Formula; Symmetry; Method; Result; measured
hexagonal BaTiO3; P63/mmc; r²SCAN with independent particles and HSE06's gap; "high-frequency dielectric constant ε∞ in the independent-particle approximation 4.94; Abbe number 19.5; polarization-dependent absorption edge shift 0.11 eV; theoretical maximum solar cell efficiency for a film 500 nm thick 0.8 %; α(589 nm) 0.00 per μm"; BaTiO3 (tetragonal perovskite, P4mm): electronic permittivity 5.3 (single crystal, ellipsometry)
Cs2NaBAs2; Immm; r²SCAN+rVV10; net magnetic moment μ 0.00 Bohr magnetons per atom; -